DFT results

When Rb2Nb2P2S11 (P21/m) is calculated with DD-r²SCANH with spin-orbit coupling, the calculated energy gap is 2.78 eV.
We ran r²SCAN0 on Mg₂B₆O₁₁ (C2) and found that its calculated energy gap is 9.75 eV.
When Li₂ZrS₃ (C2/c) is calculated with hybrid DFT (HSE06), the calculated energy gap is 1.99 eV.
When HfGeTe₄ (Pmn2₁) is calculated with r²SCAN+rVV10, the calculated energy gap is 0.71 eV. As measured, HfGeTe4 (Cmc21) has an optical gap of 0.6 eV (assuming an indirect gap, at room temperature, from a Tauc plot of absorption).
We ran r²SCAN+rVV10 on Ag₂FeSnS₄ (Pm) and found that its calculated energy gap is 0.35 eV.
We ran hybrid DFT (HSE06) on MgMn2As2 (P-3m1) and found that its calculated energy gap is 1.56 eV.
When O2-LiCoO2 (P63mc) is calculated with DFT (r2SCAN), the calculated energy gap is 1.92 eV.
When La3PtAu2As3 (P3m1) is calculated with DFT (r2SCAN), the calculated energy gap is 0.00 eV.
We ran r²SCAN+rVV10 on CuCl-IV and found that its calculated energy gap is 0.87 eV. Experiment gives CuCl (F-43m) a band gap of 3.4 eV (direct).
When hexagonal Li₃P (P6₃/mmc) is calculated with hybrid DFT (HSE06), the calculated energy gap is 1.29 eV.
We ran optB86b-vdW on PrHCl2 (P63/mmc) (remark: 4f levels left out) and found that its calculated energy gap is 4.16 eV.
When Tl3SbS4 (I-43m) is calculated with HSEsol, the calculated energy gap is 1.84 eV.